Simulation summary

| Formula | Symmetry | Case | Functional | Remark | Result | experiment |
|---|---|---|---|---|---|---|
| SnSe2 | #205 | - | optB88-vdW | doubtful: so small a gap may close between the k-points | calculated band gap 0.06 eV | SnSe2 (1T layered hexagonal (trigonal), P-3m1): band gap = 1.0 eV (optical absorption) |
| AlIn3O6 | #146 | under biaxial strain of +2.4% in the (10-10) plane, other dimensions fixed | DFT-PBE | - | average in-plane stress (tensile positive) 7.702 GPa | - |
| In5P4As | #82 | at 4 gigapascals | DFT-PBE | - | relative volume change -5.779 % | - |
| NbW3S5Se3 | #156 | - | rev-vdW-DF2 | - | calculated band gap 0.00 eV | - |